DFT results

compound & space group & system & method & result & experiment \\
\hline
scheelite-type strontium molybdate & No. 88 & - & PET-OMAD-S (machine-learned potential) & GH 32.40 GPa; VRH Young's modulus 84.08 GPa; C11 115.9 GPa; C12 60.47 GPa; C13 43.88 GPa; C33 100.1 GPa & shear modulus 33 GPa, Young's modulus 87 GPa, C11 119 GPa (ultrasound velocities), C12 62 GPa (ultrasound velocities), C13 44.4 GPa (tetragonal), C33 104.2 GPa (tetragonal) \\
Zn2SrAs2 & No. 164 & - & PBEsol & GH 33.08 GPa; VRH Young's modulus 84.06 GPa; C11 123.5 GPa; C12 33.16 GPa; C13 32.30 GPa & - \\
NbTiHfN3 & No. 107 & - & MACE-MPA-0 (machine-learned potential) & GH 109.8 GPa; VRH Young's modulus 290.0 GPa; C11 461.3 GPa; C12 255.1 GPa; C13 162.1 GPa; C33 379.3 GPa & - \\
SiGe & No. 51 & (001)-plane biaxial strain: -1% & PBEsol & GH 56.83 GPa; VRH Young's modulus 139.6 GPa; strain energy per atom 2.061 meV/atom; direction-averaged in-plane stress σip (positive for tension) -1.555 GPa; polycrystalline Poisson's ratio ν (Hill average) 0.229 & - \\
L12 Pd3Au & No. 221 & - & PET-OMAD-S (machine-learned potential) & GH 39.98 GPa; VRH Young's modulus 111.4 GPa; C11 201.1 GPa; C12 158.9 GPa; C44 61.25 GPa; polycrystalline Poisson's ratio ν (Hill average) 0.393 & - \\
Ga2PSb & No. 115 & - & PET-OMAD-S (machine-learned potential) & GH 34.33 GPa; VRH Young's modulus 86.70 GPa; C11 115.5 GPa; C12 22.23 GPa; C13 45.23 GPa; C33 92.13 GPa & - \\
rock-salt PbSe & Fm-3m & at 2 GPa & PBE & GH 29.66 GPa; VRH Young's modulus 75.55 GPa; C11 139.1 GPa; C12 13.97 GPa; C44 17.06 GPa & PbSe (Fm-3m) at ambient pressure: shear modulus 25.3 GPa (300 K, from measured sound speeds, ultrasonic pulse-echo), C12 19 GPa (300 K); PbSe (rock salt, Fm-3m) at ambient pressure: Young's modulus 65.2 GPa (ultrasonic sound velocity), C11 123.7 GPa (298 K), C44 15.9 GPa (298 K) \\
AlNiCoTa & No. 99 & - & SevenNet-0 (machine-learned potential) & GH 51.97 GPa; VRH Young's modulus 142.3 GPa; C11 218.4 GPa; C12 153.0 GPa; C13 161.2 GPa; C33 253.8 GPa & - \\
rock-salt AgBr & Fm-3m & - & PBEsol & GH 10.53 GPa; VRH Young's modulus 29.60 GPa; C11 77.88 GPa; C12 39.57 GPa; C44 6.89 GPa; polycrystalline Poisson's ratio ν (Hill average) 0.406 & shear modulus 9 GPa (rocksalt), Young's modulus 25.3 GPa, C11 56.3 GPa (rock-salt, single crystal, 300 K), C12 32.8 GPa (rock salt, single crystal), C44 7.2 GPa (single crystal, 293 K, ultrasonic), Poisson's ratio 0.399 (rock salt, single crystal, 300 K, Hill average of measured single-crystal constants, ultrasonic pulse) \\
cubic zinc(II) selenide & - & (001)-plane biaxial strain: -1.6% & PBEsol & GH 28.54 GPa; VRH Young's modulus 75.35 GPa; strain energy per atom 3.359 meV/atom; direction-averaged in-plane stress σip (positive for tension) -1.337 GPa; polycrystalline Poisson's ratio ν (Hill average) 0.320 & unstrained ZnSe (F-43m): shear modulus 28.9 GPa (polycrystal, ultrasonic pulse-echo overlap), Young's modulus 70 GPa (polycrystal, CVD); unstrained ZnSe (zinc blende, F-43m): Poisson's ratio 0.28 \\
NiCuAl3 & P3m1 & - & PET-OMat-S (machine-learned potential) & GH 78.50 GPa; VRH Young's modulus 193.3 GPa; C11 221.8 GPa; C12 77.10 GPa; C13 51.64 GPa; C33 274.4 GPa & - \\
HfTiC & R3m & - & PET-OMAD-S (machine-learned potential) & GH 60.67 GPa; VRH Young's modulus 157.1 GPa; C11 269.3 GPa; C12 74.48 GPa; C13 62.65 GPa; C33 219.0 GPa & - \\